DFT results

| compound | symmetry | system | functional | atomic volume [Å3/atom] | lab value |
|---|---|---|---|---|---|
| omega-Zr | No. 191 | no spin | r2SCAN meta-GGA | 23.1 | Zr (Im-3m): volume 23.72 Å³/atom (diffraction) |
| SrAgAs | P63/mmc | - | r2SCAN+rVV10 | 24.4 | volume 24.55 Å³/atom (diffraction) |
| O9 Y1 Zr4 | No. 1 | - | r2SCAN meta-GGA | 12.3 | - |
| Co1 Si2 Ta1 | No. 62 | - | r2SCAN meta-GGA | 12.8 | - |
| Al2 Ba2 Te5 | No. 15 | - | r2SCAN meta-GGA | 38.3 | - |
| Fe2 O5 V1 | No. 15 | - | HSE06 hybrid DFT | 12.2 | - |
| Gd2PdAuSe5 | P-1 | - | r2SCAN+rVV10 | 23.1 | - |
| Hf2 O6 Pd1 | No. 14 | - | r2SCAN meta-GGA | 11.4 | - |
| Al3 S6 Y1 | No. 141 | - | r2SCAN+rVV10 | 20.3 | - |
| Sr3As2 | R-3c | no spin | r2SCAN meta-GGA | 37.3 | - |
| Cu1 Ni4 Se5 | No. 11 | - | r2SCAN+rVV10 | 16.6 | - |
| CuScO | P3 | - | r2SCAN meta-GGA | 13.2 | - |
| Sb1 Zn1 | No. 194 | - | r2SCAN+rVV10 | 22.0 | Sb1 Zn1 (Pbca): volume 24.41 Å³/atom (diffraction) |
| Nb2 S4 V1 | No. 51 | - | r2SCAN+rVV10 | 17.5 | - |
| Lu3RhO6 | R-3 | - | r2SCAN+rVV10 | 13.0 | - |
| Fe1 O5 Sc1 Zn2 | No. 55 | - | r2SCAN+U | 11.5 | - |
| Os2 Ta1 Zr1 | No. 221 | - | r2SCAN meta-GGA | 16.7 | - |
| Cu1 Fe2 Se4 Tl1 | No. 144 | - | HSEsol | 23.9 | - |
| Ir2 Sn5 Zn3 | No. 143 | - | r2SCAN meta-GGA | 21.9 | - |
| As1 B1 | No. 194 | no spin | r2SCAN+rVV10 | 20.0 | As1 B1 (F-43m): volume 13.63 Å³/atom (diffraction) |
| Al3 Os1 Th2 | No. 194 | - | r2SCAN meta-GGA | 20.3 | - |
| Fe2 O6 U1 | No. 162 | - | r2SCAN meta-GGA | 11.4 | - |
| SrMnO2 | Pmmn | - | r2SCAN meta-GGA | 14.1 | - |
| Na3 Os5 Pb2 | No. 156 | - | r2SCAN meta-GGA | 21.7 | - |
| Be2 Mg1 N4 W1 | No. 121 | - | r2SCAN+rVV10 | 10.2 | - |
| Ga1 Sc1 Zn2 | No. 63 | - | r2SCAN meta-GGA | 16.5 | - |
| F4 Ga1 H1 | No. 14 | - | r2SCAN+rVV10 | 10.5 | - |
| GeW2O7 | P2/c | - | r2SCAN+U+rVV10 | 12.4 | - |
| Na2CrF4 | P21/c | - | r2SCAN+U | 12.7 | volume 12.92 Å³/atom (diffraction) |
| Hf1 Na3 O5 Tb1 | No. 13 | - | r2SCAN meta-GGA | 13.0 | - |
| N1 Rb1 | No. 12 | - | r2SCAN meta-GGA | 38.3 | - |
| Ga2TaO5 | P1 | - | r2SCAN meta-GGA | 11.8 | - |